Simulation summary

compound & symmetry & case & theory & result & lab value \\
\hline
trigonal Pd$_7$Ni$_2$Sn$_2$Sb & P$\bar{3}$m1 & - & DFT-r2SCAN & lattice constant a 4.436 Å; lattice constant c 10.91 Å; density 10.91 g/cm³; mean distance to the nearest neighbour 2.683 Å; shortest distance from Sn to its first shell of neighbours 2.701 Å; longest distance from Sn to its first shell of neighbours 3.191 Å & - \\
HfCoSi & Pnma & +1% biaxial strain in the (010) plane & DFT-r2SCAN & lattice constant a 6.424 Å; lattice constant b 3.778 Å; lattice constant c 7.086 Å; density 10.25 g/cm³; mean distance to the nearest neighbour 2.441 Å; shortest distance from Co to its first shell of neighbours 2.310 Å & - \\
trigonal PdAuSb$_2$ & P$\bar{3}$m1 & at 4 GPa & DFT-r2SCAN & lattice constant a 4.233 Å; lattice constant c 5.521 Å; density 10.60 g/cm³; mean distance to the nearest neighbour 2.746 Å; shortest distance from Sb to its first shell of neighbours 2.742 Å; longest distance from Sb to its first shell of neighbours 2.877 Å & - \\
rhombohedral CdBi$_2$S$_4$ & R$\bar{3}$m & - & HSE06+D3 & lattice constant a 3.977 Å; lattice constant c 37.55 Å; density 6.380 g/cm³; mean distance to the nearest neighbour 2.712 Å; shortest distance from S to its first shell of neighbours 2.698 Å; longest distance from S to its first shell of neighbours 2.968 Å & - \\
rhombohedral MgFeC$_2$O$_6$ & R$\bar{3}$ & - & DFT-r2SCAN & lattice constant a 4.666 Å; lattice constant c 14.97 Å; density 3.533 g/cm³; mean distance to the nearest neighbour 1.455 Å & MgFeC2O6 (pistomesite, R-3c): density = 3.42 g/cm³ (single crystal) \\
Cs2Pb2STe2 & C2/m & - & DFT-r2SCAN & lattice constant a 15.49 Å; lattice constant b 5.387 Å; lattice constant c 8.692 Å; density 5.149 g/cm³; mean distance to the nearest neighbour 3.075 Å; β of the conventional cell 120.7 ° & - \\
orthorhombic Fr$_2$Bi$_3$ & Fmmm & - & DFT-PBEsol & lattice constant a 8.902 Å; lattice constant b 12.61 Å; lattice constant c 16.18 Å; density 7.847 g/cm³; mean distance to the nearest neighbour 3.407 Å & - \\
monoclinic Hf$_3$PtS$_2$Se$_6$ & P2/m & +1% uniaxial strain along [010] & HSE06+D3 & lattice constant a 6.288 Å; lattice constant b 3.718 Å; lattice constant c 12.35 Å; density 7.299 g/cm³; mean distance to the nearest neighbour 2.562 Å; shortest distance from Pt to its first shell of neighbours 2.420 Å & - \\
rhombohedral C$_4$Si & R3m & +1.2% uniaxial strain along [0001] & DFT-r2SCAN & lattice constant a 2.766 Å; lattice constant c 34.66 Å; density 3.304 g/cm³; mean distance to the nearest neighbour 1.617 Å; shortest distance from Si to its first shell of neighbours 1.764 Å; longest distance from Si to its first shell of neighbours 1.917 Å & - \\
alpha-CO & - & - & rev-vdW-DF2 & lattice constant a 5.523 Å; density 1.104 g/cm³; mean distance to the nearest neighbour 1.142 Å; shortest distance from C to another atom 1.142 Å & a = 5.64 Å (cubic), density = 1.05 g/cm³ (solid, corrected to 0 K) \\
triclinic C$_6$H$_5$FN$_2$ & P$\bar{1}$ & at 4.5 GPa & r2SCAN+D3(BJ) & lattice constant a 5.521 Å; lattice constant b 6.437 Å; lattice constant c 7.569 Å; density 1.791 g/cm³; mean distance to the nearest neighbour 1.125 Å; shortest distance from N to its first shell of neighbours 1.151 Å & - \\
orthorhombic Ba$_2$HfZrF$_{12}$ & C222 & +1.5% biaxial strain in the (100) plane & DFT-HSE06 & lattice constant a 7.579 Å; lattice constant b 11.54 Å; lattice constant c 5.619 Å; density 5.219 g/cm³; mean distance to the nearest neighbour 2.157 Å; shortest distance from Zr to its first shell of neighbours 2.044 Å & - \\
tetragonal CrB & - & - & DFT-PBEsol & lattice constant a 2.893 Å; lattice constant c 15.54 Å; density 6.417 g/cm³; mean distance to the nearest neighbour 1.953 Å & a = 2.94, c = 15.72 Å (MoB type (low-temperature modification)), density = 6200 kg/m³ (tetragonal) \\
C8H6O4S2W & P-1 & at 2 GPa & HSE06+D3 & lattice constant a 6.585 Å; lattice constant b 7.160 Å; lattice constant c 11.82 Å; density 2.761 g/cm³; mean distance to the nearest neighbour 1.239 Å; shortest distance from O to its first shell of neighbours 1.144 Å & C8H6O4S2W (P-1): a = 6.878, b = 7.6, c = 12.318 Å (single crystal, 100 K, single-crystal X-ray diffraction, on the paper's own axes) \\
W2Ru5Ni & Amm2 & - & DFT-r2SCAN & lattice constant a 4.299 Å; lattice constant b 5.442 Å; lattice constant c 9.353 Å; density 14.14 g/cm³; mean distance to the nearest neighbour 2.649 Å; shortest distance from Ni to its first shell of neighbours 2.629 Å & - \\
tetragonal Sc$_4$In$_2$GaN$_7$ & I4mm & - & DFT-r2SCAN & lattice constant a 3.208 Å; lattice constant c 31.56 Å; density 5.903 g/cm³; mean distance to the nearest neighbour 2.191 Å & - \\
cubic NbGaF$_3$ & Pm$\bar{3}$m & - & DFT-r2SCAN & lattice constant a 4.239 Å; density 4.789 g/cm³; mean distance to the nearest neighbour 2.295 Å & - \\
orthorhombic Ta$_2$TiMoSi$_4$ & Pmm2 & +1% uniaxial strain along [010] & DFT-r2SCAN & lattice constant a 2.997 Å; lattice constant b 7.991 Å; lattice constant c 5.112 Å; density 8.381 g/cm³; mean distance to the nearest neighbour 2.599 Å; shortest distance from Mo to its first shell of neighbours 2.566 Å & - \\
rhombohedral Ga$_5$N$_3$P$_2$ & R3m & -1.5% biaxial strain in the (0001) plane & DFT-r2SCAN & lattice constant a 3.397 Å; lattice constant c 43.04 Å; density 5.241 g/cm³; mean distance to the nearest neighbour 2.042 Å; shortest distance from Ga to its first shell of neighbours 1.947 Å; longest distance from Ga to its first shell of neighbours 2.302 Å & - \\
tetragonal Zr$_5$Rh$_4$Co & P4/mmm & - & DFT-PBEsol & lattice constant a 3.238 Å; lattice constant c 16.10 Å; density 9.116 g/cm³; mean distance to the nearest neighbour 2.792 Å & - \\
rhombohedral V$_6$Ru$_7$ & R$\bar{3}$m & - & DFT-r2SCAN & lattice constant a 4.763 Å; lattice constant c 26.64 Å; density 9.647 g/cm³; mean distance to the nearest neighbour 2.492 Å; shortest distance from Ru to its first shell of neighbours 2.378 Å; longest distance from Ru to its first shell of neighbours 2.999 Å & - \\
tetragonal RbCuMnTe$_2$ & I$\bar{4}$m2 & -1.2% uniaxial strain along [001] & DFT-HSE06 & lattice constant a 4.423 Å; lattice constant c 15.24 Å; density 5.112 g/cm³; mean distance to the nearest neighbour 2.957 Å; shortest distance from Mn to its first shell of neighbours 2.742 Å; longest distance from Mn to its first shell of neighbours 3.128 Å & - \\
cubic perovskite SrFeO$_3$ & - & spins parallel & DFT-PBEsol & lattice constant a 3.796 Å; density 5.814 g/cm³; mean distance to the nearest neighbour 2.055 Å & SrFeO3 (perovskite, Pm-3m): a = 3.869 Å (cubic or pseudocubic perovskite cell), density = 5.488 g/cm³ (from unit-cell volume) \\
orthorhombic InGaPAs & Pmm2 & +0.8% biaxial strain in the (001) plane & DFT-HSE06 & lattice constant a 4.107 Å; lattice constant b 4.115 Å; lattice constant c 17.33 Å; density 4.941 g/cm³; mean distance to the nearest neighbour 2.476 Å; shortest distance from In to its first shell of neighbours 2.547 Å & - \\